DFT results

- PbSi2Ge3 in Imm2, (010) surface, 6.1 Å film: DFT (PBEsol) γ_surf 0.98 J/m^2
- CoNi2S4 in Fddd, Bi_Co defect, 1 in 4: DFT (PBEsol) cell length a 9.450 Å, cell parameter along the b axis 9.450 Å, length of lattice vector c 9.575 Å, average distance from the dopant site to its 4 nearest neighbors 2.557 Å, per-atom volume change ΔV/V_0 8.348 %
- PbSnSTe in R3m, (11-20) surface, 8.8 Å film: DFT (PBE) mean nearest-neighbor separation 2.768 Å, slab thickness between the outermost nuclei 6.885 Å, minimum interatomic distance 2.632 Å
- HfTa2C3(010) in Immm, 6.7 Å film: PET-OMAD-S (machine-learned potential) γ_surf 1.80 J/m^2
- TiPtNi2Si4 in Pm, Co_Ni defect (site 1 of 2), 1 in 8: PW91 D(E) averaged from about 0.4 eV below to about 0.4 eV above E_F 0.567 states/eV per atom
- MoSeTe in P63mc: PET-OMAD-S+D3(BJ) (machine-learned potential) (remark: without LO-TO splitting) highest-frequency Γ mode without LO–TO splitting 328 cm⁻¹
- ordered InSb0.125P0.125As0.75 in Cm: DFT (PBEsol) calculated band gap 0.00 eV
- Sc4In2AlN7 in R3m: DFT (PBE) cell length a 3.203 Å, length of lattice vector c 54.52 Å
- monoclinic CoGe(110) in C2/m, 7.1 Å film: r2SCAN meta-GGA electron work function 4.80 eV
- Cu5Au4Zn3 in P321: DFT (PBE) cell volume per atom 14.7 Å^3/atom
- wurtzite CdSe(11-20), 4.3 Å film: DFT (PBEsol) mean nearest-neighbor separation 2.555 Å, slab thickness between the outermost nuclei 2.579 Å, minimum interatomic distance 2.555 Å
- ordered Mg0.5Cd0.25Zn0.25O(010) in Cm, 5.1 Å film: HSE06 hybrid DFT E_vac − E_VBM 6.61 eV
- rock-salt ZrN: r2SCAN meta-GGA cell length a 4.588 Å, ρ 7.237 g/cm3, mean nearest-neighbor separation 2.294 Å, avg. distance from Zr to its 6 NNs 2.294 Å; vs experiment: a = 4.567 Å (NaCl type), density 7290 kg/m³ (theoretical pore-free density)
- ordered SnSe1.25S0.75 in Cm: r2SCAN+D3(BJ)-ATM calculated band gap 1.07 eV
- ordered Ga0.4Al0.6As, (100) slab, about 8 Å thick ({110} on the underlying cubic axes), with Sb for the outermost As: PBE0@PBE E_vac − E_CBM 3.49 eV
- TiNiGa in P-62m: PET-OMat-S (machine-learned potential) cell volume per atom 13.9 Å^3/atom; vs experiment: volume 14.08 Å³/atom (diffraction)